PBEsol+SOC predicts that Na (Im3̄m, #229) has a computed energy band gap of 0.00 eV. In experiments on it, the band gap is 0 eV (bcc, a metal, no gap).

DFT (PBE) gives WNiSi₄ (C2/m, #12) a density of 6.822 g cm⁻³, a mean NN distance of 2.375 Å, a lattice parameter along the a axis of 12.89 Å, a lattice constant b of 3.529 Å, a c of 7.597 Å and a lattice parameter β (conventional cell) of 90.32 degrees.

DFT-LDA predicts that Fe₂Co₂Pd (I4mm, #107) ((100) plane strained biaxially by +2.25%, remaining dimensions unchanged) has a mean NN distance of 2.447 Å, a minimum first-shell distance around Co of 2.367 Å and a longest Co bond length in the first coordination shell of 2.820 Å.

DFT (PBEsol) predicts that AgBiO₂ (C2/m, #12) (-1.2% strain applied along the [001] axis) has a cell volume per atom of 17.9 Å³ per atom.

rev-vdW-DF2 gives Cd₃SO₆ (P2₁/m, #11) (remark: doubtful: the gap is so narrow that the bands may be inverted) a directionally averaged hole effective mass (harmonic mean) of 0.898 m_0.

PBE+D3 gives rock-salt LaP (under +3.6% shear between [110] and [001]) (remark: doubtful) a density of states N(E) averaged over approximately EF ± 0.2 eV of 0.096 states/eV per atom.

MACE-MPA-0+D3(BJ) (machine-learned potential) predicts that HfSnS4 (P3m1) has a ΔHf of -1.13 eV per atom.

B3LYP gives ScGe₂SbTe₅ (P3m1, #156) ((0001) in-plane biaxial strain of -2.4%) (remark: doubtful: the step to a band edge, which was taken from another method's bands, may not hold here) a computed energy band gap of 1.13 eV.

DFT (PBEsol) gives SrCaRu2O6 (I-42m) (+3% uniaxial strain along [110]) a net magnetization of 0.07 μB/atom.

SevenNet-0+D3(BJ) (machine-learned potential) predicts that RbLuSe2 (R-3m) (+1.5% uniaxial strain along [0001]) has a cell volume per atom of 29.0 Å³ per atom. Experiment gives unstrained RbLuSe2 (R-3m) a volume of 29.06 Å³/atom (153 K, diffraction).

MACE-MPA-0 (machine-learned potential) gives HgZnSSe (P3m1, #156) ((101̄0) in-plane biaxial strain of -2.4%) a cell volume per atom of 24.7 Å³ per atom.

DFT (PBEsol) predicts that V₂O₂Te (I4₁md, #109) (pressure: 15 GPa) has a net magnetization of 0.00 μB/atom.

DFT (PBE) gives HgIn₂Se₄ (I4̄, #82) ((001) in-plane biaxial strain of -0.75%) an average electron effective mass of 0.09 m_0.

DFT-LDA gives VPtSe₂Te₂ (Pm, #6) a maximum local spin moment of 0.889 μ_B.

HSE06@PBE predicts that a sheet of GaP has a computed Eg^dir of 2.967 eV.

GFN1-xTB (tight binding) predicts that InGaPAs (R3m, #160) ((0001) in-plane biaxial strain of +0.5%) (remark: without LO-TO splitting) has an ω_max(Γ) of 319 cm^-1.